Computed values

Formula; Space group; System; Functional; Remark; Result; measured
Si3GeSn2; Imm2; (100) surface, 4.1 Å film, hydrogen-capped; HSE06@PBE; -; EA 3.12 eV; -
Hf3ZrO8; I-42m; Va(O)⁰ (next to 1 Hf and 1 Zr), 24-atom cell, from the pure elements; DFT-PBE; -; ΔEf 5.98 eV; -
BaSeS3; P21/m; (100) facet, 10.9 Å film; PET-OMat-S (machine-learned potential); -; surface energy γ 0.22 J m⁻²; -
TiSn3S8; R-3m; -; rev-vdW-DF2; doubtful: it includes the strain energy of another functional's geometry; ΔEf -0.69 eV per atom; -
HfTe2; P-3m1; isolated sheet, 1 layer; DFT (LDA); -; electronic density of states near the Fermi level (within about 0.2 eV) 0.294 states/eV per atom; -
GeSiO4; P21/c; (010) facet, 8.7 Å film; HSE06@PBE; -; EA 5.19 eV; -
beta-GaS; P63/mmc; isolated sheet, 4 layers; HSE06@PBE; -; computed minimum direct band gap 2.871 eV; bulk GaS (hexagonal layered, P63/mmc): smallest direct gap = 3.1 eV
Cs4Sn3PbI12; Im-3m; -; optB88-vdW; -; CBM effective mass 0.14 m0; -
HfSn3O8; C2/m; Va(O)⁰ (site 3 of 3), 36-atom cell, from the pure elements; DFT-PBEsol; -; ΔEf 4.24 eV; -
MgHg4Te5; I-4m2; (100) facet, 4.6 Å film; r2SCAN+rVV10; -; EA 3.73 eV; -
Rb2LiInCl6; R-3m; -; vdW-DF; -; CBM effective mass 0.80 m0; -
CuInSe2; R3m; -; PET-MAD-S 1.6 (machine-learned potential); -; "G_VRH 19.61 GPa; E_Hill 52.59 GPa; C11 95.73 GPa; C12 45.40 GPa; C13 29.86 GPa; C33 94.95 GPa"; "CuInSe2 (I-42d): shear modulus = 21.81 GPa (polycrystal, 295 K, from pulse-echo speeds of sound); CuInSe2 (chalcopyrite, I-42d): Young's modulus = 68.8 GPa (ultrasound)"
CeFe2Si2; I4/mmm; -; DFT-PBE; -; electronic density of states near the Fermi level (within about 0.2 eV) 1.303 states/eV per atom; -
TaP; P-6m2; -; DFT-PBEsol; -; "length of lattice vector a 3.282 Å; unit-cell parameter c 3.317 Å; calculated density 11.37 g/cm³; mean nearest-neighbour distance 2.518 Å; mean interatomic distance between phosphorus and its 6 nearest neighbouring atoms 2.518 Å"; TaP (I41md): density = 11.1 g/cm³ (given as specific gravity)
In3Al2GaP2As4; C2; -; DFT-PBE; -; CBM effective mass 0.05 m0; -
3R-MoTe2; R3m; Va(Mo)⁰, 36-atom cell, Mo-rich; rVV10; -; ΔEf 3.07 eV; -
TiIrO4; Cmmm; (010) facet, 9.7 Å film; DFT-PBEsol; -; vacuum work function 5.74 eV; -
NbPb2; P6222; Mo substituting for Nb, 11.1% Mo; optB88-vdW; -; electronic density of states near the Fermi level (within about 0.4 eV) 0.588 states/eV per atom; -
CoMnAs2; Pmn21; (100) facet, 6.9 Å film; DFT (LDA); doubtful: it includes the strain energy of another functional's geometry; surface energy γ 1.81 J m⁻²; -
scacchite (MnCl2); R-3m; -; DFT (r2SCAN); not the ground state; computed band-gap energy 2.66 eV; -
δ′-Ti2N; -; (110) facet, 5.8 Å film; DFT-PBEsol; -; "mean nearest-neighbour distance 1.968 Å; film thickness t from the outermost nuclear positions 4.285 Å; smallest interatomic separation 1.905 Å"; -
Pb3Sn2S3Se2; Cm; Va(Pb)⁰ (site 2 of 3), 30-atom cell, from the pure elements; PET-OMat-S (machine-learned potential); -; ΔEf 1.23 eV; -
Cd; Fm-3m; (001) surface, 9.0 Å film; revPBE+D3(BJ); -; vacuum work function 3.91 eV; Cd (phase not stated): work function = 4.08 eV (average of widely scattered measurements)
CoPdAs; Pnma; -; PET-OMat-S (machine-learned potential); -; lowest zone-center optical phonon frequency (negative if imaginary) 86.74 cm^-1; -
Cu2ZnSnSTe3; P1; -; rev-vdW-DF2; -; electronic density of states near the Fermi level (within about 0.4 eV) 0.185 states/eV per atom; -
Mg2CdZnS4; R3m; Cl(S) (next to 3 Mg and 1 Zn), 1 in 16; hybrid DFT (HSE06); doubtful; "total spin moment per cell 0.499 Bohr magnetons; largest atomic spin magnetic moment 0.101 Bohr magnetons"; -
delafossite AgAlO2; R-3m; Mg(Al), 1 in 7; DFT-PBE; -; "length of lattice vector a 2.942 Å; unit-cell parameter c 18.33 Å; doped-site bond distance d_avg, averaged over the 6 nearest neighbours 2.069 Å; change in cell volume per atom 1.080 %"; -
Sr2Pb3; P4/mbm; (100) facet, 12.6 Å film; MACE-MPA-0 (machine-learned potential); -; surface energy γ 0.47 J m⁻²; -
MgHgS2; R3m; (11-20) facet, 4.1 Å film; PBEsol+D3(BJ); -; ionization potential (IP) 6.08 eV; -
NbWN2I2; Cm; -; DFT (LDA); -; ΔEf -0.47 eV per atom; -
Cu3Au-type ZrIr3; -; (111) facet, 13.8 Å film; DFT-PBE; -; electronic density of states near the Fermi level (within about 0.2 eV) 0.962 states/eV per atom; -
HfSSe; -; sheet; DFT-PBE; -; ionization potential (IP) 5.68 eV; -